Benchmark for Zn3O(SO4)2 (P21/m)

Volume: measured: 12.29 Å³/atom (diffraction) | calculated: r²SCAN 12.33 Å³/atom; r²SCAN+rVV10 12.06 Å³/atom